Within HSE06+D3(BJ), β-Si3N4 is found to have a calculated widest gap near the Fermi level of 5.790 eV and a calculated gap between filled and empty levels of 5.790 eV. When Si3N4 (amorphous) is measured, the band gap is 5.0 eV (approximate value).
rhombohedral MgZn2O3 [R3, No. 146] was studied in DFT (PBE), where its energy of formation equals -1.85 eV per atom.
A sheet of 4H-SnS2 [P63mc] (2 layers) was studied in LDA (VWN), where its calculated band gap equals 1.35 eV. When bulk SnS2 (4-layer polytype, P63mc) is measured, the band gap is 2.22 eV (optical absorption).
A (100) film of ordered Ga0.4Al0.6As (approx. thickness: 8 Å, orientation: {110} (parent cubic basis)) was studied in PBE0@PBE, where its ionization potential equals 5.96 eV.